DFT results

formula, space group, system, functional, remark, result, lab value
tetragonal Ca3PBrCl2, No. 123, -, LC-ωPBE, -, energy of mixing from Ca3PBr3 and Ca3PCl3 in the Pm-3m structure 4.189 meV/atom, -
trigonal Pt4Ag2Se3S3, No. 156, -, r2SCAN meta-GGA, -, hole mass (harmonic mean over directions) 0.772 m_e; shear modulus (Hill average) 22.81 GPa; Young's modulus (Hill average) 61.41 GPa; energy of mixing from Pt2AgSe3 and Pt2AgS3 in the P-3m1 structure 7.983 meV/atom; Poisson's ratio (Hill average) 0.346; longitudinal speed of sound in a polycrystal 3.225 km/s, -
hexagonal strontium nickelate, No. 186, -, SOGGA, -, hole mass (harmonic mean over directions) 3.829 m_e, -
YCu3Ga2, P6/mmm, -, EV93, -, density of states within about 0.4 eV of the Fermi level 0.469 states/eV per atom, -
tetragonal Pd5HgAs, No. 123, "nickel-on-palladium substitution (Ni_Pd) (12-fold site), site fraction 1/20", SevenNet-l3i5 (machine-learned potential), -, substitution energy 0.5 eV, -
tetragonal SrAu2Ge2, No. 129, -, GGA-PBEsol, -, energy of formation -0.5 eV per atom, -
CsVMo2O8, P-3m1, -, r2SCAN meta-GGA, -, volume 19 Å³ per atom, volume = 18.45 Å³/atom (diffraction)
tetragonal Y5CuGa4, No. 123, "(110) face, thickness t = 4.9 Å", HISS, doubtful: it includes the strain energy of another functional's geometry, surface energy 1.1 J/m², -
tetragonal Hf2NbCN2, No. 107, "(110) face, thickness t = 11.2 Å", HSE06 hybrid DFT, -, work function 2.7 eV, -
K2NbSnO6, Fm-3m, "Ga substituting for Sn, 1 in 4", PET-OMat-S (machine-learned potential), -, substitution energy 1.6 eV, -
orthorhombic cesium peroxide, No. 64, "(110) face, thickness t = 15.9 Å", MS1, doubtful: it includes the strain energy of another functional's geometry, surface energy 0.2 J/m², -
Zr2PdSi2, Immm, -, SevenNet-0 (machine-learned potential), -, energy of formation -0.9 eV per atom, -
orthorhombic Ga5N3Se3, No. 25, -, GGA-PBEsol, -, density of states within about 0.4 eV of the Fermi level 0.072 states/eV per atom, -
hexagonal La6GaSn2, No. 189, -, GGA-PBEsol, -, density of states within about 0.2 eV of the Fermi level 1.024 states/eV per atom; shear modulus (Hill average) 21.97 GPa; Young's modulus (Hill average) 57.59 GPa; elastic constant C11 76.44 GPa; elastic constant C12 36.14 GPa; elastic constant C13 38.62 GPa, -
monoclinic Sn2OFBr, No. 12, "indium-on-tin substitution (In_Sn), site fraction 1/12", GGA-PBEsol, -, net spin moment of the cell 1 μB; largest spin moment on one atom 0.218 μB, -
monoclinic ordered Zr0.5Ti0.5Te2, No. 10, "neutral vacancy on the titanium sublattice (V_Ti), supercell size: 48 atoms", r2SCAN+D3(BJ), -, density of states within about 0.4 eV of the Fermi level 0.367 states/eV per atom, -
rhombohedral KBiSSe, No. 160, "(11-20) face, thickness t = 4.2 Å", WC, doubtful: it includes the strain energy of another functional's geometry, surface energy 0.3 J/m², -
tetragonal BaAl2Te4, No. 125, "(100) face, thickness t = 16.9 Å", BEEF-vdW, -, electron affinity 3.9 eV, -
MgZrIrIn, F-43m, -, GGA-PBEsol, -, bulk modulus 142 GPa, -
monoclinic Ca2Cu7Al3, No. 10, "neutral aluminum antisite on the copper site (Al_Cu) (site 1 of 5), supercell size: 24 atoms", HSE06 hybrid DFT, -, density of states within about 0.4 eV of the Fermi level 0.345 states/eV per atom, -
CrCo2In, Fm-3m, -, GGA-PBEsol, -, lattice constant a 5.885 Å, a = 6.06 Å (Heusler)
ScTl2BiSe4, P2/m, "neutral Tl vacancy (site 2 of 2), 32-atom cell", r2SCAN meta-GGA, -, mean outward shift of the defect site's first shell of neighbours -0.001 Å; largest shift of a host atom 0.128 Å, -
Nb3N, Pnma, "(100) surface, 11.0 Å film", HSE06 hybrid DFT, -, work function 3.6 eV, -
orthorhombic ScPtZn, No. 63, "neutral vacancy on the zinc sublattice (V_Zn), 36-atom supercell, elemental reference states", GGA-PBEsol, -, defect formation energy 1.5 eV, -